{"formula": "Ag1 As1 Cu2 Te4", "sg": "No. 121", "xc": "DFT-HSE06", "remark": "without LO-TO splitting", "maximum zone-center phonon frequency (no LO-TO splitting) [cm^-1]": 224}
{"formula": "Cs1 I6 Rb1 Zn2", "sg": "No. 8", "xc": "DFT (LDA)", "remark": "doubtful: it relaxed to a cell whose proportions differ from the given one's by over 8%", "effective mass of electrons [m₀]": 0.27}
{"formula": "TiTaCr4", "sg": "F-43m", "xc": "MACE-MPA-0 (machine-learned potential)", "frequency of the lowest Γ-point optical mode (negative values denote imaginary frequencies) [cm^-1]": 120.7}
{"formula": "Ir1 Rh2 S6 Te3", "sg": "No. 12", "xc": "DFT-HSE06", "remark": "doubtful: the cell and its end members may not have kept one structure", "energy of mixing ΔE_mix (reference states: RhTeS2 and IrTeS2, both in space group R-3m) [meV atom⁻¹]": 0.210}
{"formula": "Mo3 Si2 V3", "sg": "No. 155", "xc": "MACE-MPA-0 (machine-learned potential)", "ΔE_f [eV atom⁻¹]": -0.44}
{"formula": "Ga1 Mo1 Rh6", "sg": "No. 123", "xc": "SevenNet-l3i5 (machine-learned potential)", "atomic volume [Å³ per atom]": 14.3}
{"formula": "Ge1 O2", "sg": "No. 87", "xc": "DSH", "theoretical VBM–CBM gap [eV]": 6.91, "experimental value": "Ge1 O2 (rutile, P42/mnm): band gap 4.68 eV (10 K, optical absorption)"}
{"formula": "β-MgAgSb", "xc": "r²SCAN+rVV10", "ΔE_f [eV atom⁻¹]": -0.23}
{"formula": "K2SrCdBiSb", "sg": "I212121", "xc": "SevenNet-l3i5 (machine-learned potential)", "frequency of the lowest Γ-point optical mode (negative values denote imaginary frequencies) [cm^-1]": 32.36}
{"formula": "Ni2PdGe", "sg": "P4/mmm", "xc": "MACE-MPA-0 (machine-learned potential)", "frequency of the lowest Γ-point optical mode (negative values denote imaginary frequencies) [cm^-1]": 105.2}
{"formula": "N3 V2 Zr1", "sg": "No. 155", "xc": "DFT-PBEsol", "single-crystal elastic constant C33 [GPa]": 660.1, "single-crystal elastic constant C44 [GPa]": 145.3, "Hill-averaged Poisson ratio": 0.268, "longitudinal acoustic velocity (polycrystalline average) [km s⁻¹]": 8.787, "polycrystalline shear wave velocity [km s⁻¹]": 4.945, "Debye temperature from elastic constants [K]": 774.2}
{"formula": "Br1 K1 Pd1 S6", "sg": "No. 149", "xc": "DFT-PBEsol", "remark": "without LO-TO splitting", "maximum zone-center phonon frequency (no LO-TO splitting) [cm^-1]": 379}
{"formula": "Ge2 S6 Si1", "sg": "No. 43", "xc": "DFT-HSE06", "remark": "doubtful: it includes the strain energy of another functional's geometry", "energy of mixing ΔE_mix (reference states: GeS2 and SiS2, both in space group Fdd2) [meV atom⁻¹]": 0.179}
{"formula": "Ge2 Sn1 V1", "sg": "No. 26", "case": "at the lattice parameters of SnSiGe2", "xc": "MACE-MPA-0 (machine-learned potential)", "remark": "without LO-TO splitting", "maximum zone-center phonon frequency (no LO-TO splitting) [cm^-1]": 202}
{"formula": "As2 Ba2 Sr1", "sg": "No. 164", "xc": "N12", "ΔE_f [eV atom⁻¹]": -0.84}
{"formula": "Al2 Ga1 N5 Sc2", "sg": "No. 166", "xc": "DFT-r2SCAN", "frequency of the lowest Γ-point optical mode (negative values denote imaginary frequencies) [cm^-1]": 109.6}
{"formula": "Mo1 Zn3", "sg": "No. 25", "xc": "PET-OMAD-S (machine-learned potential)", "shear modulus (VRH average) [GPa]": 48.08, "Young's modulus E in the Hill approximation [GPa]": 129.1, "Hill-averaged Poisson ratio": 0.342, "longitudinal acoustic velocity (polycrystalline average) [km s⁻¹]": 4.854, "polycrystalline shear wave velocity [km s⁻¹]": 2.377, "Debye temperature from elastic constants [K]": 327.9}
{"formula": "α-VIr", "sg": "Cmmm", "xc": "DFT-r2SCAN", "remark": "without LO-TO splitting", "maximum zone-center phonon frequency (no LO-TO splitting) [cm^-1]": 350}
{"formula": "Ag1 Pt4 Sr1", "sg": "No. 216", "case": "at the lattice parameters of CaPt4Ag", "xc": "optB88-vdW", "DOS near E_F (about ±0.2 eV) [states/eV per atom]": 0.604}
{"formula": "Ca1 Cu1 Pt1 Si2", "sg": "No. 119", "case": "under biaxial strain of +2.4% in the (001) plane, other dimensions fixed", "xc": "DFT-PBEsol", "remark": "without LO-TO splitting", "maximum zone-center phonon frequency (no LO-TO splitting) [cm^-1]": 369}
{"formula": "Cd1 Ga4 P4 S1", "sg": "No. 160", "xc": "r²SCAN+SOC", "remark": "doubtful: it includes the strain energy of another functional's geometry", "ΔE_f [eV atom⁻¹]": -0.56}
{"formula": "La1 Sb2 Zn2 Zr1", "sg": "No. 164", "xc": "DFT-PBEsol", "remark": "without LO-TO splitting", "maximum zone-center phonon frequency (no LO-TO splitting) [cm^-1]": 211}
{"formula": "Ba2Ga2Al2Se3S5", "sg": "P1", "xc": "DFT-r2SCAN", "ε(0)": 8.4}
{"formula": "As2 Ba1 Pt1", "sg": "No. 63", "xc": "DFT-r2SCAN", "frequency of the lowest Γ-point optical mode (negative values denote imaginary frequencies) [cm^-1]": 48.84}
{"formula": "Au2 V3", "sg": "No. 139", "xc": "DFT-PBEsol", "B_0 [GPa]": 194}
{"formula": "Ta6Cd3Ag", "sg": "Amm2", "xc": "PET-OMAD-S (machine-learned potential)", "B_0 [GPa]": 136}
{"formula": "AlBAsSb", "sg": "Pmm2", "case": "+0.5% biaxial strain in the (001) plane", "xc": "PET-MAD-S 1.6 (machine-learned potential)", "atomic volume [Å³ per atom]": 20.7}
{"formula": "InAlCl6", "sg": "C2", "case": "-0.5% biaxial strain in the (001) plane", "xc": "rVV10", "frequency of the lowest Γ-point optical mode (negative values denote imaginary frequencies) [cm^-1]": 76.54}
{"formula": "TiGeO4", "sg": "Cmmm", "xc": "MACE-MPA-0 (machine-learned potential)", "atomic volume [Å³ per atom]": 10.2}
{"formula": "S4 Sr2 Th1", "sg": "No. 65", "xc": "DFT-PBEsol", "shear modulus (VRH average) [GPa]": 23.77, "Young's modulus E in the Hill approximation [GPa]": 59.04, "Hill-averaged Poisson ratio": 0.242, "longitudinal acoustic velocity (polycrystalline average) [km s⁻¹]": 4.079, "polycrystalline shear wave velocity [km s⁻¹]": 2.380}
{"formula": "Li2 Ta3", "sg": "No. 139", "xc": "DFT-PBEsol", "B_0 [GPa]": 66}
{"formula": "Ag4 Se1 Te1", "sg": "No. 4", "xc": "PET-OMAD-S+D3(BJ) (machine-learned potential)", "remark": "doubtful: it relaxed to a cell whose proportions differ from the given one's by over 8%", "ΔE_f [eV atom⁻¹]": 0.00}